compound & space group & case & observed & functional & remark & result \\
\hline
cubic BaO3Zr & - & uniaxial [111] strain of +2%, laterally clamped & - & DFT (PBEsol) & - & strain energy 4.924 meV atom⁻¹; applied uniaxial stress (σ > 0 for tension) 5.302 GPa \\
Ba2ZrTiO6 & P4mm & +2% biaxial strain in the (001) plane & - & DFT (PBE) & - & out-of-plane strain normal to (001) -1.520 % \\
CdMn5Se6 & C2/m, no. 12 & - & - & MACE-MPA-0 (machine-learned potential) & not the ground state & cell volume per atom 21 Å³ per atom \\
Hf3Zr2N5 & R-3m & - & - & PET-OMat-S (machine-learned potential) & - & cell volume per atom 12 Å³ per atom \\
GaO3Sc & R3c, no. 161 & - & - & DFT (PBEsol) & doubtful & mh* (harmonic average over directions) 1.914 m_e \\
NbMoS4 & P-3m1 & -0.8% biaxial strain in the (0001) plane & - & GFN1-xTB (tight binding) & doubtful: it relaxed to a cell whose proportions differ from the given one's by over 8% & cell volume per atom 17 Å³ per atom \\
Cu4Ni & R-3m, no. 166 & - & - & DFT-LDA & - & density of states N(E) averaged over approximately EF ± 0.2 eV 0.472 states/eV per atom \\
ordered Mg0.5Zn0.5O & P3m1, no. 156 & - & Mg0.5Zn0.5O (alloy, P63mc): band gap = 4.5 eV (film) & HSE06@PBE & - & computed Eg 3.6 eV \\
CMoNNb & R3m, no. 160 & -3% equibiaxial strain in (0001), other strain components zero & - & DFT (r2SCAN) & - & computed Eg 0.0 eV \\
ordered Hg0.5Zn0.5Te & P3m1, no. 156 & +0.75% equibiaxial strain in (0001) & - & DFT (PBE) & - & out-of-plane strain normal to (0001) -0.435 % \\
FePd2PtNi4 & P4mm & on the lattice of FeCo2PtNi4 & - & DFT (PBE) & - & net magnetic moment μ 0.7 μB per atom \\
B1 AsIn & - & - & - & DFT (r2SCAN) & - & density of states N(E) averaged over approximately EF ± 0.2 eV 0.535 states/eV per atom; Fermi velocity averaged over the Fermi surface 8.003 10⁵ m/s \\
Cl6CuK2La & Fm-3m, no. 225 & external pressure of 2 GPa & - & DFT (PBEsol) & - & computed Eg 2.2 eV \\
PbZnO2 & P4mm & +2.4% uniaxial strain along [110], other dimensions held & - & rev-vdW-DF2 & doubtful & effective mass of electrons 0.70 m_e \\
WC-type NNb & P-6m2, no. 187 & - & NNb (hexagonal epsilon-NNb, P63/mmc): bulk modulus = 373.3 GPa (ceramic, 300 K, ultrasonic interferometry) & DFT-LDA & - & bulk modulus B 354 GPa \\
ScCo2 & Fd-3m & - & - & SevenNet-l3i5 (machine-learned potential) & - & lowest q = 0 optical phonon frequency ν_opt (minus sign if imaginary) 110.9 cm⁻¹ \\
P2TeO8 & C2/m & - & - & MACE-MPA-0+D3(BJ) (machine-learned potential) & - & lowest q = 0 optical phonon frequency ν_opt (minus sign if imaginary) -70.92 cm⁻¹ \\
AlI2Pd4Ru & - & 2D sheet, biaxial in-plane strain ε = +2% & - & DFT (PBE) & - & mean nearest-neighbour distance 2.724 Å; height difference Δz between the highest and lowest atoms 7.514 Å; shortest Ru nearest-neighbour distance 2.686 Å; first-shell Ru bond distance (max.) 2.860 Å \\
CaCd2O4Zn & Pm, no. 6 & applied [010]–[001] shear of +2.4% & - & DFT (PBE) & - & mean nearest-neighbour distance 2.114 Å; shortest O nearest-neighbour distance 1.978 Å; first-shell O bond distance (max.) 2.307 Å \\
BiCs3 & Fm-3m, no. 225 & external pressure of 2 GPa & - & DFT-LDA & - & cell volume per atom 40 Å³ per atom \\
N3Sc2Y & P-3m1, no. 164 & - & - & B3LYP & doubtful: the step to a band edge, which was taken from another method's bands, may not hold here & computed lowest direct bandgap 2.218 eV \\
Zr6TaNi6B8 & P6/m & - & - & DFT (PBE) & - & cell volume per atom 12 Å³ per atom \\
H2CdSiO4 & Pm & - & - & MACE-MPA-0 (machine-learned potential) & without LO-TO splitting & top zone-centre optical mode 2896 cm⁻¹ \\
Cl3Y & - & 2D sheet & - & DFT (PBE) & doubtful & effective mass of electrons 2.95 m_e \\